| Compound | Space group | Case | Theory | Remark | Highest zone-center phonon [cm⁻¹] | measured |
|---|---|---|---|---|---|---|
| L10 FeNi | P4/mmm | +2% biaxial strain in the (001) plane, other dimensions held | DFT (PBEsol) | without LO-TO splitting | 281 | - |
| Si3H | - | 2D slab, biaxially strained in plane by -1% | PET-MAD-S 1.6 (machine-learned potential) | without LO-TO splitting | 2160 | - |
| rutile titanium dioxide | P42/mnm | - | DFT (PBEsol) | without LO-TO splitting | 794 | highest zone-centre phonon 826 cm⁻¹ (rutile, single crystal, B2g mode) |
| TiSiS4 | P-4m2 | - | PBE+D3(BJ) | without LO-TO splitting | 609 | - |
| β1-PdZn | - | -0.8% uniaxial strain parallel to [001] | DFT (PBE) | without LO-TO splitting | 176 | - |
| cubic zirconium carbide | - | +3% uniaxial strain parallel to [001] | DFT (LDA) | without LO-TO splitting | 467 | unstrained ZrC (Fm-3m): zone-centre TO phonon 13 THz (zone-centre optical mode, TO and LO not distinguished) |
| Zr3N | R-3c | under biaxial strain of -2.25% in the (0001) plane | PET-OMAD-S (machine-learned potential) | without LO-TO splitting | 541 | - |
| HgPbSe2 | P4/mmm | lattice parameters set to HgPbS2 values | PET-MAD-S 1.6 (machine-learned potential) | without LO-TO splitting | 148 | - |
| YScAl2N4 | R-3m | - | PET-OMAD-S+D3(BJ) (machine-learned potential) | without LO-TO splitting | 725 | - |
| ordered ZnS0.625Se0.375 | P3m1 | - | Stillinger-Weber (force field) | without LO-TO splitting | 463 | - |
| CdI2-type hafnium diselenide | - | under biaxial strain of -0.5% in the (0001) plane | vdW-DF2 | without LO-TO splitting | 199 | - |
| dhcp aluminum | - | P = 1.5 GPa | PET-OMAD-S (machine-learned potential) | without LO-TO splitting | 320 | - |
| rock-salt gallium nitride | - | - | DFT (PBE) | without LO-TO splitting | 213 | GaN (F-43m): highest zone-centre phonon 552 cm⁻¹ |
| RuNiAl4 | R-3m | - | MACE-MPA-0 (machine-learned potential) | without LO-TO splitting | 298 | - |
| Ge5Si | P3m1 | under biaxial strain of +2% in the (0001) plane | GFN1-xTB (tight binding) | without LO-TO splitting | 305 | - |
| cinnabar mercury telluride | - | - | PET-OMat-S (machine-learned potential) | without LO-TO splitting | 170 | HgTe (zinc blende, F-43m): highest zone-centre phonon 116 cm⁻¹ (film, 1.5 K, resonant Raman scattering) |